crystal	space group	case	experiment	method	remark	volume [Å³/atom]
RuRh	Pmma	-	-	BEEF-vdW	-	14
tetragonal TaAu6Ni	P4/mmm, #123	-	-	PBEsol	-	17
Al	Fm-3m	-	volume = 16.41 Å³/atom (diffraction)	r2SCAN+D4	-	16
rhombohedral Pd4Ni	R-3m, #166	AFM, alternating (11-20) planes	-	PBEsol	-	14
hexagonal AlB2	P6/mmm, #191	+1% [1-100] uniaxial strain	-	LDA	-	8
In2Al2STe3	P3m1	+1% biaxial strain in the (0001) plane	-	rev-vdW-DF2	-	32
monoclinic GeH3BCl5NSi	P2_1/m, #11	-	-	r2SCAN+rVV10	-	19
tetragonal PtVGeSi	P4mm, #99	-	-	r2SCAN	-	14
cubic Kr	Fm-3m, #225	-	-	PET-OMAD-S+D3(BJ) (machine-learned potential)	-	150
Ga3AlN3P	Pm	-	-	PBEsol	-	13
LaCoGeN	P4/nmm	-	-	r2SCAN	-	16
TiNbNi2Zn2	P-3m1	+1.5% biaxial strain in the (0001) plane	-	PBEsol	-	13
tetragonal TiCo4Ge3	I4/mmm, #139	-	-	PET-OMat-S (machine-learned potential)	-	12
trigonal Ir5Ni7	P3m1, #156	-	-	SevenNet-0 (machine-learned potential)	-	13
trigonal In3AlP2Sb2	P3m1, #156	-1% biaxial strain parallel to (10-10)	-	LAK	-	30
monoclinic Sr12Si3GeO4	Pm, #6	-1.5% [001] uniaxial strain	-	PET-OMat-S (machine-learned potential)	-	26
BaRu2SiP	I4mm	-	-	PBEsol	-	19
ZrTi2WC4	C2/m	-	-	HISS	-	11
tetragonal GeBi2Se4	I-4m2, #119	-	-	r2SCAN+rVV10	-	27
Co2AlGa2	P-3m1	-	-	r2SCAN+rVV10	-	13
Hg2Zn2Se3Te	C2	-	-	PET-OMAD-S (machine-learned potential)	-	27
orthorhombic GaSc2B2P4N	Imm2, #44	-	-	PET-MAD-S 1.6 (machine-learned potential)	-	16
CsCl-type SrO	-	-	SrO (Fm-3m): volume = 17.19 Å³/atom (298 K, diffraction)	HSE06	-	15
tetragonal Fe7Pt2Ni5	P4/mmm, #123	-	-	PBEsol	-	12
tetragonal Cu2CdO4	I4_1/a, #88	+3% biaxial strain parallel to (001)	-	PBEsol	-	11
orthorhombic Au3Ge	Pmmn, #59	-	-	AM05	-	17
rhombohedral Ti2Al3Pt3	R-3m, #166	-	-	PBEsol	-	15
Nb2WVO8	Cmmm	-	-	SevenNet-0 (machine-learned potential)	not the ground state	12
La5Ga4	C2/m	-	-	PBEsol	-	27
Li2HgSiS2Se2	C2	-	-	r2SCAN	-	23
monoclinic Pb2YNbO6	C2/m, #12	-	-	r2SCAN	-	14
rhombohedral KAsSeTe	R3m, #160	-	-	PET-MAD-S 1.6 (machine-learned potential)	-	29